Simulation summary

formula  space group  case  theory  remark  result  observed
Na2AlBO4  I-4  -  HSE  -  calculated VBM–CBM gap 6.56 eV  -
LiHfIrGe  F-43m  -  WC  -  lowest zone-center optical phonon frequency (negative if imaginary) 163.0 cm⁻¹  -
BeZn3SSe3  Cm  -  PET-OMat-S (machine-learned potential)  -  lowest zone-center optical phonon frequency (negative if imaginary) 60.60 cm⁻¹  -
CaNi2Ga  P63/mmc  cell parameters taken from LaNi2Ga  HSE  -  calculated VBM–CBM gap 0.00 eV  -
Ni6Pd2Sn3Sb  Pmm2  -  r²SCAN  -  cell volume per atom 16.1 Å³ per atom  -
C6H15N3O7  P21  -  r2SCAN+D3(BJ)  doubtful: two programs disagree under rVV10  length of lattice vector a 7.596 angstrom  a = 7.851, b = 5.441, c = 12.806 Å (X-ray diffraction, on the paper's own axes)
TiHf2S3Se3  R3  -  GGA-PBEsol  doubtful: the gap is so narrow that the bands may be inverted  electron band mass 0.59 m0  -
ZrFeZn5  P4/mmm  -  PET-OMat-S (machine-learned potential)  -  polycrystalline shear modulus in the Voigt-Reuss-Hill approximation 35.59 GPa; aggregate Young's modulus Y (VRH) 94.13 GPa; elastic constant C11 145.6 GPa; elastic constant C12 35.94 GPa; elastic constant C13 79.72 GPa; elastic constant C33 115.6 GPa  -